Calculated properties

r2SCAN0 predicts that orthorhombic perovskite PbSrO3 (on the r2SCAN structure) has a theoretical band gap of 2.2 eV. Experiment gives it a band gap of 1.76 eV (optical). vdW-DF3-opt2 gives Ti3GeC2 MAX phase a volume per atom of 12 Å^3/atom.